Computed values

HSE06 run on ZnGaGeCON (space group P3m1) finished: calculated smallest direct band-gap energy E_g,dir = 2.11 eV, D_calc = 5.89 g/cm3
HSE06 run on Al7O3(PO4)5 (space group C2) finished: calculated bandgap energy = 7.06 eV
r²SCAN+rVV10 run on Pd5GeSb(113) (space group P4/mmm) finished: vacuum work function = 4.76 eV
r²SCAN, Reuss's bound at 300 K run on ScSbO4 (space group P2/c) finished: bulk modulus in the Reuss approximation at T = 300 K from the r2SCAN meta-GGA = 176.6 GPa
r²SCAN with independent particles and HSE06's gap run on CaHf2O5 (space group P2_1/c) finished: ν_d = 49.2, difference in optical absorption threshold between polarizations = 0.47 eV, IPA optical dielectric constant = 4.28, α(589 nm) = 0.00 per μm
r²SCAN run on Rb3KBi4O12 (space group P4/mmm) finished: magnetization M = 0.00 μ_B/atom
r²SCAN run on MnNiAl2 (space group Pmma) (remark: the magnetic order is undecided) finished: largest atomic magnetic moment = 3.14 Bohr magnetons, saturation magnetization = 0.00 T, absolute spin polarisation at the Fermi level = 0.00 %, energy advantage of parallel spin alignment over the best alternative arrangement = -3 meV per magnetic atom; vs measured: Ni0.5Mn0.5Al (alloy, Pm-3m): saturation moment per atom = 0.385 μB (4 K, vibrating sample magnetometry)
r²SCAN run on YTcB2 (space group Pnma) finished: ΔE_f = -0.61 eV per atom
HSE06 run on BaMnO3 (space group Pnma) finished: calculated smallest direct band-gap energy E_g,dir = 4.13 eV, D_calc = 5.78 g/cm3, ΔE vs. competing phases = -27 meV/atom; vs measured: BaMnO3 (β, hexagonal, P63/mmc): density = 6.11 g/cm³ (X-ray density)
r²SCAN run on CaOsB2 (space group Pnma) finished: D_calc = 8.49 g/cm3, ΔE vs. competing phases = 109 meV/atom, cohesive energy E_c = 5.92 eV per atom, total density of states (TDOS) at E_F = 0.17 per eV per atom
r²SCAN run on MgAs2 (space group I4122) finished: ΔE_f = -0.42 eV per atom
DD-RSH-CAM run on Si2(CN2)N2 (space group Aea2) finished: calculated lowest direct band-to-band transition energy minus band gap in DD-RSH-CAM = 0.05 eV
r²SCAN run on Zr13Re2 (space group I4/m) finished: ratio of the second-largest to the largest principal plasma energy = 1, solar-weighted absorptance of a planar surface = 39 %, luminous transmittance in daylight (10 nm film) = 24 %, plasmonic figure of merit −ε′/ε″ at 633 nm = 0.05, R(633 nm) = 54 %, reflectance contrast between polarisations at 633 nm = 2 points
r²SCAN run on Ti4N3 (space group R-3m) finished: relative spread of the superconducting gap over the Fermi surface (r2SCAN, with any SOC correction) = 52 %, London magnetic penetration depth of the defect-free crystal (r2SCAN plus any SOC correction) = 66 nm, intrinsic coherence length ξ_0 (r²SCAN, SOC-corrected where applicable) = 124 nm, λ⟨ω²⟩ (r2SCAN, with any SOC correction) = 942 meV², ω_log = 35.2 meV
r²SCAN run on LuYFe4 (space group F-43m) finished: D_calc = 8.36 g/cm3, ΔE vs. competing phases = 56 meV/atom, cohesive energy E_c = 4.52 eV per atom, total density of states (TDOS) at E_F = 1.14 per eV per atom
the Bethe-Salpeter equation (on r²SCAN's bands) run on Rb12Th6Se19 (space group P1) finished: S_1 exciton binding energy (BSE) = 1.060 eV, E(S_1) − E(T_1) = 314.2 meV, offset above S_1 of the lowest singlet exciton that is not optically dark = 291 meV, splitting between the lowest singlet and the lowest bright exciton = 727 meV
r²SCAN run on rhombohedral Ni3C finished: London magnetic penetration depth of the defect-free crystal (r2SCAN plus any SOC correction) = 62 nm, intrinsic coherence length ξ_0 (r²SCAN, SOC-corrected where applicable) = 1847 nm, λ⟨ω²⟩ (r2SCAN, with any SOC correction) = 339 meV², logarithmic average phonon frequency ω_log in r2SCAN, including any spin-orbit correction = 20.3 meV, pair-breaking current density in the absence of defects = 1 MA/cm²
r²SCAN run on Y2MgAu6 (space group I4/mmm) finished: ΔE_f = -0.75 eV per atom
a calculation of effective masses (r²SCAN on HSE06's structure, without spin-orbit coupling) run on anatase HfO2 (space group I41/amd) finished: mean hole effective mass m_h* = 1.60 m_e, hole effective mass in the lightest direction = 1.37 m_e, m_h* along the heaviest direction = 2.39 m_e, valence-band DOS effective mass = 3.37 m_e, VB1–VB2 splitting at the VBM = 0.00 eV, smallest energy separation to the next band among states near the valence band maximum = 0.00 eV
r²SCAN run on CaBeSi (space group P6_3/mmc) finished: r2SCAN square-wire resistivity ρ (w = 8 nm, T = 300 K) = 99.8 uOhm cm
r²SCAN+U+rVV10 run on KFeSiO4 (space group Pna2_1) finished: largest atomic magnetic moment = 3.79 Bohr magnetons, saturation magnetization = 0.00 T, energy advantage of parallel spin alignment over the best alternative arrangement = -8 meV per magnetic atom
r²SCAN+U run on monoclinic FePO4(012) (space group P2_1/c) finished: γ_surf = 0.83 J m⁻²
r²SCAN run on MgMnNi4Ge2 (space group Fd-3m) finished: ΔE_f = -0.27 eV per atom
r²SCAN+rVV10 run on Cs7LiPb8 (space group C2/c) finished: ΔE_f = -0.36 eV per atom